DFT results

PBE+U run on FeZn3Ge2O8 (space group P21/c) finished: lattice constant a = 5.041 Å, lattice constant b = 10.55 Å, lattice constant c = 7.925 Å, β of the conventional cell = 128.9 °
DFT (PBEsol) run on layered LiCrO2 (space group R-3m) (remark: not the ground state) finished: lattice constant a = 2.913 Å, lattice constant c = 14.18 Å, density = 4.348 g/cm³, mean distance to the nearest neighbour = 2.023 Å [experimental value: a = 2.901, c = 14.431 Å (diffraction)]
r2SCAN meta-GGA run on trigonal SnSi11 (space group P3m1), (0001) biaxial strain, ε = -0.75% finished: lattice constant a = 3.861 Å, lattice constant c = 19.42 Å, density = 2.832 g/cm³, mean distance to the nearest neighbour = 2.369 Å, shortest distance from Si to its first shell of neighbours = 2.343 Å, longest distance from Si to its first shell of neighbours = 2.589 Å
DFT (PBE) run on beta-germanium(IV) nitride (space group P63/m), +1% uniaxial deformation along [0001] finished: lattice constant a = 8.106 Å, lattice constant c = 3.142 Å, density = 5.087 g/cm³, mean distance to the nearest neighbour = 1.855 Å, shortest distance from N to its first shell of neighbours = 1.850 Å, longest distance from N to its first shell of neighbours = 1.863 Å [experimental value: unstrained Ge3N4 (phase not stated): density 5.25 g/cm³ (300 K); unstrained Ge3N4 (β, P63/m): a = 8.038, c = 3.074 Å]
DFT (PBEsol) run on CrN (space group I4/mmm), +1% uniaxial strain along [001] finished: lattice constant a = 2.880 Å, lattice constant c = 4.100 Å, density = 6.445 g/cm³, mean distance to the nearest neighbour = 2.037 Å, shortest distance from Cr to its first shell of neighbours = 2.037 Å, longest distance from Cr to its first shell of neighbours = 2.050 Å [experimental value: unstrained CrN (NaCl type, Fm-3m): density 6.1 g/cm³ (X-ray density, X-ray powder diffraction)]
DFT (PBE) run on Cu3Al5 (space group Pm), +1% uniaxial strain along [100] finished: lattice constant a = 4.625 Å, lattice constant b = 2.784 Å, lattice constant c = 9.180 Å, density = 4.649 g/cm³, mean distance to the nearest neighbour = 2.638 Å, shortest distance from Al to its first shell of neighbours = 2.564 Å
DFT (PBE) run on orthorhombic Sc4Os2InAl (space group Pmmm) finished: lattice constant a = 3.316 Å, lattice constant b = 6.623 Å, lattice constant c = 6.879 Å, density = 7.718 g/cm³, mean distance to the nearest neighbour = 2.844 Å
DFT (PBEsol) run on cubic strontium tin oxide (space group Pm-3m), pressurized to 10 GPa finished: lattice constant a = 3.989 Å, density = 6.654 g/cm³, mean distance to the nearest neighbour = 2.160 Å [experimental value: SrSnO3 (perovskite, Pnma) at ambient pressure: density 6.434 g/cm³ (from unit-cell volume)]
rev-vdW-DF2 run on monoclinic Tl4Ga4SSe7 (space group Pm), (001) biaxial strain, ε = +1% finished: lattice constant a = 6.921 Å, lattice constant b = 3.970 Å, lattice constant c = 16.18 Å, density = 6.279 g/cm³, mean distance to the nearest neighbour = 2.545 Å, shortest distance from S to its first shell of neighbours = 2.619 Å
DFT (PBEsol) run on orthorhombic BWO (space group Aea2), +0.8% uniaxial deformation along [001] finished: lattice constant a = 5.464 Å, lattice constant b = 16.46 Å, lattice constant c = 5.519 Å, density = 9.337 g/cm³, mean distance to the nearest neighbour = 1.996 Å, shortest distance from W to its first shell of neighbours = 1.802 Å [experimental value: Bi2WO6 (Aea2): a = 5.461 Å (nanostructure, powder XRD, on the paper's own axes); unstrained Bi2WO6 (Pca21): density 9.5 g/cm³]
DFT (PBEsol) run on Ag3Cu3Sn2 (space group Pmm2), -3% biaxial strain in the (001) plane finished: lattice constant a = 4.351 Å, lattice constant b = 5.630 Å, lattice constant c = 5.205 Å, density = 9.790 g/cm³, mean distance to the nearest neighbour = 2.703 Å, shortest distance from Ag to its first shell of neighbours = 2.705 Å
DFT (PBEsol) run on trigonal Cd2AsCl (space group P3m1), +1% uniaxial deformation along [0001] finished: lattice constant a = 4.426 Å, lattice constant c = 6.824 Å, density = 4.808 g/cm³, mean distance to the nearest neighbour = 2.604 Å, shortest distance from Cd to its first shell of neighbours = 2.538 Å, longest distance from Cd to its first shell of neighbours = 2.777 Å
rVV10 run on BN (space group P-6m2) finished: lattice constant a = 2.516 Å, density = 2.268 g/cm³, mean distance to the nearest neighbour = 1.453 Å [experimental value: a = 2.504, c = 6.674 Å (α-BN, graphite type); BN (phase not stated): density 2.25 g/cm³ (ceramic, 0 to 5% porosity)]
DFT (PBE) run on orthorhombic La2Ni9Al (space group Cmmm) finished: lattice constant a = 5.043 Å, lattice constant b = 8.607 Å, lattice constant c = 8.035 Å
DFT (PBE) run on hexagonal Hf2Fe3Ge (space group P63/mmc) finished: lattice constant a = 4.986 Å, lattice constant c = 8.088 Å
PBE+D3(BJ) run on trigonal TiSn2S3Se3 (space group P3m1), -1.6% uniaxial deformation along [1-100] finished: lattice constant a = 3.621 Å, lattice constant c = 17.64 Å, density = 5.077 g/cm³, mean transverse strain = 0.425 %
DFT (PBE) run on orthorhombic VMnSi3 (space group Cmcm) finished: lattice constant a = 2.636 Å, lattice constant b = 25.01 Å, lattice constant c = 4.163 Å
DFT (PBEsol) run on orthorhombic Al2AsSb (space group C222) finished: lattice constant a = 5.930 Å, lattice constant b = 17.71 Å, lattice constant c = 5.924 Å, density = 4.013 g/cm³, mean distance to the nearest neighbour = 2.520 Å, shortest distance from Sb to its first shell of neighbours = 2.643 Å
r2SCAN meta-GGA run on orthorhombic HfZrTi2O8 (space group C222), (100) biaxial strain, ε = +2% finished: lattice constant a = 5.378 Å, lattice constant b = 10.32 Å, lattice constant c = 5.617 Å, density = 5.259 g/cm³, mean distance to the nearest neighbour = 1.995 Å, shortest distance from Zr to its first shell of neighbours = 2.041 Å
DFT (PBE) run on ReMn5Pt2 (space group P4/mmm) finished: lattice constant a = 3.775 Å, lattice constant c = 7.358 Å, density = 13.48 g/cm³, mean distance to the nearest neighbour = 2.629 Å, shortest distance from Pt to its first shell of neighbours = 2.623 Å, longest distance from Pt to its first shell of neighbours = 2.670 Å
DFT (PBEsol) run on fluorite-type Al2Cu (space group Fm-3m), at 10 GPa finished: lattice constant a = 5.571 Å, density = 4.514 g/cm³, mean distance to the nearest neighbour = 2.412 Å, shortest distance from Cu to its first shell of neighbours = 2.412 Å, longest distance from Cu to its first shell of neighbours = 2.412 Å, change in volume = -7.740 % [experimental value: Al2Cu (θ, I4/mcm) at ambient pressure: density 4.36 g/cm³]
DFT (PBEsol) run on TaPbSe2 (space group P-6m2) finished: lattice constant a = 3.422 Å, lattice constant c = 9.363 Å, density = 9.549 g/cm³, mean distance to the nearest neighbour = 2.691 Å, shortest distance from Pb to its first shell of neighbours = 3.022 Å, longest distance from Pb to its first shell of neighbours = 3.022 Å [experimental value: a = 3.44, c = 9.35 Å (diffraction)]
DFT-LDA run on tetragonal Ni6SbTe2 (space group I4mm), (110) biaxial strain, ε = +1% finished: lattice constant a = 3.730 Å, lattice constant c = 18.86 Å, density = 9.231 g/cm³, mean distance to the nearest neighbour = 2.508 Å, shortest distance from Te to its first shell of neighbours = 2.457 Å, longest distance from Te to its first shell of neighbours = 2.668 Å
PBE+D3(BJ) run on rhombohedral NbSSe (space group R3m) finished: lattice constant a = 3.360 Å, lattice constant c = 18.12 Å, density = 5.736 g/cm³, mean distance to the nearest neighbour = 2.506 Å, shortest distance from S to its first shell of neighbours = 2.456 Å, longest distance from S to its first shell of neighbours = 2.456 Å